{"compound": "Fe3TiO6", "space_group": "P1", "method": "HSE06 hybrid DFT", "bandgap calculated with the HSE06 hybrid functional [eV]": 1.41}
{"compound": "EuF2", "space_group": "Pnma", "method": "HSE06 hybrid DFT", "bandgap calculated with the HSE06 hybrid functional [eV]": 3.15}
{"compound": "brownmillerite Ca2MnGaO5", "space_group": "Ima2", "method": "HSE06 hybrid DFT", "bandgap calculated with the HSE06 hybrid functional [eV]": 0.33}
{"compound": "K2ZnPdF6", "space_group": "Fm-3m", "method": "HSE06 hybrid DFT", "bandgap calculated with the HSE06 hybrid functional [eV]": 3.29}
{"compound": "Ba3Fe2O6", "space_group": "I4/mmm", "method": "HSE06 hybrid DFT", "bandgap calculated with the HSE06 hybrid functional [eV]": 3.02}
{"compound": "EuAlO(BO3)", "space_group": "P-6", "method": "HSE06 hybrid DFT", "bandgap calculated with the HSE06 hybrid functional [eV]": 2.67}
{"compound": "EuSO4", "space_group": "I41/a", "method": "HSE06 hybrid DFT", "bandgap calculated with the HSE06 hybrid functional [eV]": 4.31}
{"compound": "BaSmMn2O5", "space_group": "P4/mmm", "method": "HSE06 hybrid DFT", "remark": "4f levels left out", "bandgap calculated with the HSE06 hybrid functional [eV]": 0.00}
{"compound": "LiMnO2", "space_group": "P21/c", "method": "HSE06 hybrid DFT", "bandgap calculated with the HSE06 hybrid functional [eV]": 3.04}
{"compound": "CoThI6", "space_group": "R3", "method": "HSE06 hybrid DFT", "bandgap calculated with the HSE06 hybrid functional [eV]": 2.95}
{"compound": "Eu2IBrF2", "space_group": "P4mm", "method": "HSE06 hybrid DFT", "bandgap calculated with the HSE06 hybrid functional [eV]": 3.23}
{"compound": "AgCo2Cl6", "space_group": "P21/m", "method": "HSE06 hybrid DFT", "bandgap calculated with the HSE06 hybrid functional [eV]": 1.13}
{"compound": "Mn2SnSe4", "space_group": "Cmmm", "method": "HSE06 hybrid DFT", "bandgap calculated with the HSE06 hybrid functional [eV]": 0.55}
{"compound": "D03-type V3Al", "method": "HSE06 hybrid DFT", "bandgap calculated with the HSE06 hybrid functional [eV]": 0.89, "experimental value": "V3Al (A15, Pm-3n): band gap = 0 eV (a metal, no gap)"}
{"compound": "NaNi2O4", "space_group": "R-3m", "method": "HSE06 hybrid DFT", "bandgap calculated with the HSE06 hybrid functional [eV]": 1.48}
{"compound": "alpha-AgF2", "space_group": "Pbca", "method": "HSE06 hybrid DFT", "bandgap calculated with the HSE06 hybrid functional [eV]": 2.58, "experimental value": "band gap = 2.2 eV (alpha-AgF2, ceramic, spectroscopic ellipsometry)"}
{"compound": "SrFeO3", "space_group": "C2/m", "method": "HSE06 hybrid DFT", "bandgap calculated with the HSE06 hybrid functional [eV]": 1.40, "experimental value": "SrFeO3 (Pm-3m): band gap = 0.0 eV (film, ellipsometry)"}
{"compound": "RuReO6", "space_group": "R-3", "method": "HSE06 hybrid DFT", "bandgap calculated with the HSE06 hybrid functional [eV]": 0.00}
{"compound": "CeU2O6", "space_group": "P-1", "method": "HSE06 hybrid DFT", "bandgap calculated with the HSE06 hybrid functional [eV]": 1.28}
{"compound": "Cs4Ni3PdO8", "space_group": "Amm2", "method": "HSE06 hybrid DFT", "bandgap calculated with the HSE06 hybrid functional [eV]": 1.76}
{"compound": "LiCr3O4", "space_group": "Cmmm", "method": "HSE06 hybrid DFT", "bandgap calculated with the HSE06 hybrid functional [eV]": 1.26}
{"compound": "FeB2O3F2", "space_group": "Cm", "method": "HSE06 hybrid DFT", "bandgap calculated with the HSE06 hybrid functional [eV]": 4.34}
{"compound": "EuMgHF3", "space_group": "Cmc21", "method": "HSE06 hybrid DFT", "bandgap calculated with the HSE06 hybrid functional [eV]": 3.63}
{"compound": "LiSr2ReO6", "space_group": "I4/m", "method": "HSE06 hybrid DFT", "bandgap calculated with the HSE06 hybrid functional [eV]": 3.29}